DFT results

Compound  Space group  Case  Theory  Result  measured
B3P2Sb  Imm2  -  DFT-PBEsol  calculated minimum vertical band gap 0.700 eV  -
t-HfO2  -  uniaxial strain ε = +1% along [110]  DFT-PBEsol  calculated minimum vertical band gap 4.601 eV  unstrained HfO2 (monoclinic, P21/c): smallest direct gap = 5.61 eV (powder, 300 K, diffuse reflectance)
InGa3As2P2  Amm2  -  HISS  calculated minimum vertical band gap 1.625 eV  -
CsGaS2  R-3m  using the CsScS2 cell parameters  DFT (LDA)  calculated minimum vertical band gap 1.450 eV  -
MgCa3O4  Pmmm  -  DFT-HSE06  calculated minimum vertical band gap 5.678 eV  -
RbAgMgCl4  I4mm  on the lattice of RbKMgCl4  optB88-vdW  calculated minimum vertical band gap 2.925 eV  -
SnMgSe2  P63mc  -  sX-LDA  calculated minimum vertical band gap 1.838 eV  -
NaScAs2O7  C2  -  optB88-vdW  calculated minimum vertical band gap 3.975 eV  -
LaSc3O6  R3  -  DFT-PBEsol  calculated minimum vertical band gap 4.322 eV  -
Na2Li2CaP2  R-3m  on the lattice of Na2Li2SrP2  DFT-HSE06  calculated minimum vertical band gap 1.684 eV  -
wurtzite BP  -  +1.6% strain along [11-20], no Poisson relaxation  GFN1-xTB (tight binding)  calculated minimum vertical band gap 2.533 eV  BP (F-43m): smallest direct gap = 4.25 eV (film, photo- and electroreflectance)
In4S2Te3Se  P1  -  vdW-DF-cx  calculated minimum vertical band gap 0.989 eV  -
LaBiO2Se  P21/m  -  DFT-HSE06  calculated minimum vertical band gap 3.421 eV  -
LiLu2O3H  Immm  on the lattice of LiLa2O3H  DFT-HSE06  calculated minimum vertical band gap 4.227 eV  -
Cu2Ga2STe3  C2  under +1.8% shear between [100] and [010]  r2SCAN+SOC  calculated minimum vertical band gap 0.662 eV  -
CsLiCdTe2  I-4m2  -  MN15-L  calculated minimum vertical band gap 1.926 eV  -
Ca6S5  C2/m  -  N12  calculated minimum vertical band gap 0.379 eV  -
Ba2PdSe  R-3m  -  r2SCANh  calculated minimum vertical band gap 1.457 eV  -
RbMg4P2As  P4/mmm  -  DFT-HSE06  calculated minimum vertical band gap 2.162 eV  -
Ag2HgGeSe4  I-4  -  DFT-HSE06  calculated minimum vertical band gap 0.826 eV; harmonic average of the effective mass of holes over crystal directions 0.359 mₑ  -
rhombohedral InSe  -  -  MGGAC  calculated minimum vertical band gap 1.615 eV  smallest direct gap = 1.35 eV (rhombohedral)
YTaN2O  Pmc21  -  HISS+SOC  calculated minimum vertical band gap 3.569 eV  YTaN2O (alloy, Pnma): band gap = 2.1 eV (diffuse reflectance)
CsPbO6I  P312  at a pressure of 20 GPa  DFT-HSE06  calculated minimum vertical band gap 2.644 eV  -
CuAu-ordered CuAlSe2  P-4m2  -  rSCAN  calculated minimum vertical band gap 1.164 eV  CuAlSe2 (chalcopyrite, I-42d): band gap = 2.7 eV (direct)
ZrTiPtS6  P3m1  -  r2SCAN+D3(BJ)  calculated minimum vertical band gap 0.513 eV  -
wurtzite-stannite Cu2CdSiSe4  -  under +2.25% shear between [100] and [001]  DFT-HSE06  calculated minimum vertical band gap 1.580 eV; strain energy 0.816 meV atom⁻¹; shear stress 0.506 GPa  -
In3AlAs2Sb2  Cmm2  -0.5% uniaxial strain along [010]  CAM-B3LYP  calculated minimum vertical band gap 2.811 eV  -
Sr2BiNbO6  C2/m  using the Ba2BiNbO6 cell parameters  DFT-PBEsol  calculated minimum vertical band gap 2.201 eV  -
Cu3Sc3SiSe8  P-4  -3.6% biaxial strain in the (001) plane  PBEsol+U  calculated minimum vertical band gap 1.744 eV  -
Ca4Sn2TeSe5  C2/m  -  AK13  calculated minimum vertical band gap 2.291 eV  -
InGa4P2As3  R3m  biaxially strained by +2.4% in the (0001) plane  r2SCANh  calculated minimum vertical band gap 1.203 eV; strain energy 13.52 meV atom⁻¹; avg. in-plane stress (+ = tension) 3.817 GPa  -
GeSiCSn  Cc  at a pressure of 5 GPa  DFT-HSE06  calculated minimum vertical band gap 0.466 eV  -